Calculated properties

When Al1 Cu2 Te4 Zn1 (I-42m, tetragonal) is calculated with DFT-r2SCAN, the density of states N(E) averaged over approximately E$_{F}$ ± 0.4 eV is 0.457 states/eV per atom.
When Sc$_{4}$CBiPb (Cmcm, orthorhombic) is calculated with DFT-PBEsol (remark: doubtful: it relaxed to a cell whose proportions differ from the given one's by over 8%), the mean atomic volume is 21.1 Å^3/atom.
We ran DFT-PBEsol on a (100) slab of SrPtCuAs$_{2}$ (P4/nmm, tetragonal) (8.7 Å slab) and found that its specific surface energy is 0.88 J m-2.
When a V$_{Ge}$[0] center in RuCo$_{3}$Ge$_{3}$Si (R3, rhombohedral) (32-atom cell, chemical potentials of the pure elements) is calculated with r2SCAN+rVV10 (remark: doubtful: it includes the strain energy of another functional's geometry), the defect formation energy is 1.31 eV.
When a V$_{Ir}$[0] center in Y$_{3}$Ir$_{2}$Pd (Cmmm, orthorhombic) (24-atom cell, chemical potentials of the pure elements) is calculated with optB88-vdW (remark: doubtful: it includes the strain energy of another functional's geometry), the defect formation energy is 1.60 eV.
We ran DFT-HSE06 on RuNi2Cu2Al5 (Amm2) and found that its mean atomic volume is 12.6 Å^3/atom.
We ran DFT-r2SCAN on an As$_{Sb}$[0] center in ordered InP$_{0.25}$As$_{0.25}$Sb$_{0.5}$ (I-42m, tetragonal) (32-atom host supercell) and found that its mean outward relaxation of the nearest neighbours around the defect is -0.130 Å and its maximum displacement of a host atom from its unrelaxed position is 0.131 Å.
When a sheet of beta-As2Te3 (R-3m) (1 layer) is calculated with MS2, the electron affinity χ is 4.23 eV.
We ran HISS on a (100) slab of MoRu$_{4}$Al$_{3}$ (I4/mmm, tetragonal) (10.6 Å slab) (remark: doubtful: it includes the strain energy of another functional's geometry) and found that its specific surface energy is 3.02 J m-2.
When LuInTeSe (Cm, monoclinic) is calculated with DFT-r2SCAN, the electron effective mass is 0.43 m₀.
When a S$_{P}$ center in chalcopyrite magnesium silicon phosphide (1 of 20 replaced) is calculated with DFT-HSE06, the computed width of the largest electronic gap close to E$_{F}$ is 1.971 eV and the computed energy of the lowest unoccupied state relative to the highest occupied state is 0.000 eV. Experimentally, undoped MgSiP2 (chalcopyrite, I-42d) has a band gap of 2.34 eV (UV-vis-NIR transmittance).
When BeZn$_{3}$Te$_{4}$ (P-43m, cubic) is calculated with r2SCAN0, the computed width of the largest electronic gap close to E$_{F}$ is 3.678 eV and the computed energy of the lowest unoccupied state relative to the highest occupied state is 3.678 eV.
We ran DFT-r2SCAN on a (11-20) slab of Sc$_{3}$Sb$_{2}$S (P-3m1, trigonal) (7.8 Å slab) and found that its density of states N(E) averaged over approximately E$_{F}$ ± 0.2 eV is 0.435 states/eV per atom.
When a (001) slab of scheelite-type sodium perrhenate (5.8 Å slab) is calculated with DFT-PBEsol, the VBM depth below vacuum is 7.98 eV.
When an Al$_{Ge}$[0] center in CaAl$_{3}$Ge (P1, triclinic) (25-atom host supercell) is calculated with DFT-HSE06, the density of states N(E) averaged over approximately E$_{F}$ ± 0.4 eV is 0.344 states/eV per atom.
When a Ge$_{Ga}$[0] center (site 3 of 3) in Ba$_{2}$ZnGa$_{4}$Ge$_{3}$ (P-4m2, tetragonal) (30-atom cell, chemical potentials of the pure elements) is calculated with DFT-r2SCAN, the defect formation energy is 0.33 eV.